[HSE06] MgTiN₂ [P3m1] (remark: doubtful): mean electron effective mass = 1.09 electron masses
[rev-vdW-DF2] AsS₂ [C2/m], uniaxially strained by +1% along [010] (remark: doubtful: the cell may not be fully relaxed): mean electron effective mass = 0.43 electron masses
[rVV10] C₅H₆N₂O₅ [P1̄], under an applied pressure of 1 GPa: mean electron effective mass = 4.37 electron masses
[r2SCAN-L] Cs₃ClBr₂ [P3̄m1]: mean electron effective mass = 0.41 electron masses
[PBEsol] Cs₂HfF₄I₂ [I4/mmm] (remark: doubtful): mean electron effective mass = 0.43 electron masses
[PBEsol+SOC] InAl₅P₂As₄ [P3m1], -1.5% (0001) biaxial strain, out-of-plane dimension fixed: mean electron effective mass = 0.33 electron masses
[rVV10] C₆H₁₈BGaO [P2₁/c], under an applied pressure of 0.5 GPa: mean electron effective mass = 0.88 electron masses
[r2SCAN] 2H-WSe₂, sheared by +2.25% between the [112̄0] and [11̄00] axes (remark: doubtful): mean electron effective mass = 0.51 electron masses
[PBEsol] Cs₂MgSi [Cmcm] (remark: doubtful): mean electron effective mass = 0.15 electron masses
[r2SCAN+rVV10] C₄H₈N₂O₂Se [P1̄], uniaxial ε_[010] = +3%, ε⊥ = 0 (remark: doubtful): mean electron effective mass = 3.89 electron masses
[vdW-DF3-opt1] hexagonal diamond Si [P6₃/mmc], sheared by +1.5% between the [112̄0] and [0001] axes (remark: doubtful): mean electron effective mass = 0.27 electron masses [experiment: unstrained Si (Fd-3m): electron mass = 0.26 mₑ (a conductivity mass)]
[optB88-vdW+U] AgBi₃O₆ [P2/m] (remark: doubtful): mean electron effective mass = 3.29 electron masses
[PBEsol] Rb₂PdH₆ [Fm3̄m], -1% (001) biaxial strain (remark: doubtful): mean electron effective mass = 0.70 electron masses
[LDA] KAu₂P [I4̄2d]: mean electron effective mass = 0.15 electron masses
[PBEsol] Rb₄Te₃Se [Pm] (remark: doubtful): mean electron effective mass = 0.68 electron masses
[BLYP] Mg₅ZnSe₃Te₃ [P3m1], -0.75% (112̄0) biaxial strain: mean electron effective mass = 0.17 electron masses
[AM05] LiSc2BiO6 [R3], -0.75% biaxial strain in the (0001) plane (remark: doubtful): mean electron effective mass = 1.38 electron masses
[r2SCAN] SrCu₂SiS₄ [P4̄2c] (remark: doubtful): mean electron effective mass = 0.30 electron masses
[r2SCAN] Na₂BeSnP₂ [P3m1]: mean electron effective mass = 0.43 electron masses
[WC] SrPdH₆ [R3̄m]: mean electron effective mass = 0.33 electron masses
[rVV10] C9H3Cl2NO2S [C2/c], at 4.5 GPa: mean electron effective mass = 3.25 electron masses
[PBEsol] In₃Al₂P₃As₂ [R3m]: mean electron effective mass = 0.07 electron masses
[r2SCAN] CsLaCdSe3 [Cmcm]: mean electron effective mass = 0.30 electron masses
[r2SCAN+D3(BJ)] C₁₀H₁₀Br₄N₂Zn [P2₁/c], fixed C₁₀H₁₀Cl₄N₂Zn cell: mean electron effective mass = 3.35 electron masses
[PBEsol] HfSnO4 [P4/nmm]: mean electron effective mass = 0.23 electron masses
[PBEsol] Ag2AlBiO4 [P2/m]: mean electron effective mass = 0.62 electron masses
[vdW-DF-C09] Sc4In3N7 [I4mm] (remark: doubtful: the gap is so narrow that the bands may be inverted): mean electron effective mass = 0.25 electron masses
[PBEsol] chalcopyrite LiInSe₂ [I4̄2d]: mean electron effective mass = 0.21 electron masses
[vdW-DF3-opt2] CsIn4I5 [R-3m]: mean electron effective mass = 0.38 electron masses
[r2SCAN] BeHgZnCdS4 [Cm]: mean electron effective mass = 0.18 electron masses
[PBEsol] Lu₂S₃ [Pnma], uniaxially strained by +2% along [001]: mean electron effective mass = 0.41 electron masses
[r2SCAN+D3(BJ)] PNO₂Br₆ [C2/m] (remark: doubtful): mean electron effective mass = 7.00 electron masses